DFT results

BLYP+SOC predicts that CuCo<sub>3</sub>Pt<sub>2</sub> (P2/m) has a net magnetic moment μ of 0.93 μB per atom.
r2SCAN+rVV10 predicts that Sr<sub>2</sub>Mn<sub>2</sub>OTe<sub>2</sub>F<sub>2</sub> (I4/mmm) (-1.5% [110] uniaxial strain) has a net magnetic moment μ of 0.00 μB per atom.
r2SCAN predicts that EuMn<sub>2</sub>Sb<sub>2</sub> (P-3m1) (remark: not the ground state) has a net magnetic moment μ of 3.32 μB per atom.
OFR2 gives Mn<sub>3</sub>N (P6<sub>3</sub>22) (remark: not the ground state) a net magnetic moment μ of 0.99 μB per atom.
optB88-vdW predicts that VW<sub>2</sub>S<sub>4</sub> (C2/m) has a net magnetic moment μ of 0.37 μB per atom.
HSE06 predicts that antiperovskite Mn4N (Pm-3m) (at 12 GPa) has a net magnetic moment μ of 2.99 μB per atom. When Mn4N (Pm-3m) at ambient pressure is measured, the saturation moment per atom is 0.24 μB (0 K, magnetization).
PBEsol gives YTiSe (P4/nmm) a net magnetic moment μ of 0.18 μB per atom.
HSEsol predicts that NiGaO<sub>3</sub> (P6<sub>3</sub>/mmc) (+0.5% (11-20) biaxial strain) has a net magnetic moment μ of 0.20 μB per atom.
HSE06 predicts that EuLaZn3In (P3m1) has a net magnetic moment μ of 1.23 μB per atom.
r2SCAN predicts that Ca2CoNiIn4 (Amm2) (on the lattice of Ca2NiAuIn4) has a net magnetic moment μ of 0.19 μB per atom.
r2SCAN+rVV10 gives Co<sub>3</sub>PtN (Pm-3m) (+1% (001) biaxial strain) a net magnetic moment μ of 1.12 μB per atom.
sX-LDA predicts that VClBr<sub>3</sub> (Pmn2<sub>1</sub>) has a net magnetic moment μ of 0.20 μB per atom.
LDA gives NbFePt2 (P4/mmm) a net magnetic moment μ of 0.18 μB per atom.
LDA gives MnIrCoGe (F-43m) (at 3 GPa) a net magnetic moment μ of 1.26 μB per atom.
r2SCAN+rVV10 predicts that hexagonal Mn3Sn (P63/mmc) has a net magnetic moment μ of 2.76 μB per atom.
HSEsol gives TbRu2B2 (I4/mmm) (-1.5% uniaxial strain along [110], other dimensions held) a net magnetic moment μ of 1.23 μB per atom.
OFR2 predicts that HoCo₃B₂ (P6/mmm) (uniaxially strained by +3% along [112̄0]) has a net magnetic moment μ of 0.73 μB per atom. Measurements on unstrained HoCo3B2 (P6/mmm) find a saturation moment per atom of 1.627 μB (magnetization at 4.2 K up to 7 T).
HSE06 predicts that Y4TiAl5 (P4/mmm) has a net magnetic moment μ of 0.11 μB per atom.
HSE03 gives ScFe2In (Fm-3m) a net magnetic moment μ of 1.32 μB per atom.
r2SCAN predicts that CuSbF<sub>6</sub> (R-3) has a net magnetic moment μ of 0.01 μB per atom.
HSE06 predicts that karelianite (V<sub>2</sub>O<sub>3</sub>) (uniaxial ε_[0001] = +2.4%, ε<sub>⊥</sub> = 0) has a net magnetic moment μ of 0.80 μB per atom.
r2SCAN+SOC gives ScCoPdIn (F-43m) a net magnetic moment μ of 0.29 μB per atom.
PBEsol+SOC gives Zr<sub>2</sub>CrMn<sub>2</sub>Fe (C2/m) (remark: doubtful) a net magnetic moment μ of 0.54 μB per atom.
r2SCAN gives 2H-VTe<sub>2</sub> (using the MoTe<sub>2</sub> cell parameters) a net magnetic moment μ of 0.34 μB per atom.